Computed values

Within DFT (r2SCAN), Sr7Au5 (space group #12) is found to have a K_0 of 30 GPa.
Within r²SCAN+rVV10, Na2PdF5 (space group #12) is found to have a K_0 of 42 GPa.
Within r²SCAN+U, CaZrMo(PO4)3 (space group #161) is found to have a K_0 of 125 GPa.
Within DFT (LDA), Zr3Ge (space group #86) is found to have a K_0 of 127 GPa.
Sr4Pt (space group #64) was studied in DFT (r2SCAN), where its K_0 equals 17 GPa.
Within DFT (r2SCAN), ScMg3 (space group Fm-3m) is found to have a K_0 of 46 GPa.
Within r²SCAN+rVV10, Hg7Cd24TcTe32 (space group #215) is found to have a K_0 of 43 GPa.
LaAu5Cd (space group #119) was studied in DFT (r2SCAN), where its K_0 equals 112 GPa.
Within DFT (r2SCAN), PbY4N3 (space group P63/mmc) is found to have a K_0 of 122 GPa.
Within r²SCAN+U, Sr16Co7SnTe8O48 (space group #2) is found to have a K_0 of 136 GPa.
Y2Hf2N3 (space group #166) was studied in DFT (r2SCAN), where its K_0 equals 180 GPa.
α-MnAs was studied in DFT (r2SCAN), where its K_0 equals 70 GPa. Measurements on it find a bulk modulus of 28.8 GPa (single crystal, Reuss value from compliances measured by Dörfler and Bärner).